DFT results

| compound | space group | case | method | remark | result | observed |
|---|---|---|---|---|---|---|
| orthorhombic Co₁₂W₂TaTi | Amm2 | zirconium on the tungsten site (Zr_W) (site 1 of 2), substituted fraction x = 1/4 | r2SCAN meta-GGA | - | substitution energy -0.39 eV | - |
| orthorhombic Ga₃NPSb | Imm2 | (100) slab, 3.7-Å-thick slab | DFT-LDA | - | density of states within about 0.2 eV of the Fermi energy 0.147 states/eV per atom | - |
| tetragonal CoTa₂ | I4/mcm | palladium on the cobalt site (Pd_Co), substituted fraction x = 1/8 | r2SCAN meta-GGA | doubtful: the average over energy may be far from the value at the Fermi level itself, and can even change the other way | density of states within about 0.4 eV of the Fermi energy 0.847 states/eV per atom | - |
| cubic Al₄InCuO₈ | F4̄3m | neutral copper antisite on the aluminum site (Cu_Al), 56-site supercell | GGA-PBEsol | - | cell spin magnetic moment 2 μ_B; maximum local spin moment 0.528 μ_B | - |
| monoclinic PtLa₂Si₂ | C2/m | (010) slab, 8.6-Å-thick slab | HSE06 hybrid DFT | - | work function Φ 3.32 eV | - |
| rhombohedral GaIn₃P₂Sb₂ | R3m | (112̄0) slab, 10.8-Å-thick slab | DFT-LDA | doubtful: it includes the strain energy of another functional's geometry | γ_surf 0.59 J/m² | - |
| MoAl5 | R32 | - | GGA-PBEsol | - | atomic volume 15.2 Å^3/atom | MoAl5 (R-3c): volume 15.47 Å³/atom (diffraction) |
| ZnFePO5 | P-1 | neutral Fe vacancy (site 1 of 2), 32-atom cell | r2SCAN meta-GGA | - | average outward displacement of the defect's nearest neighbors 0.205 Å; maximum host-atom displacement 1.034 Å | - |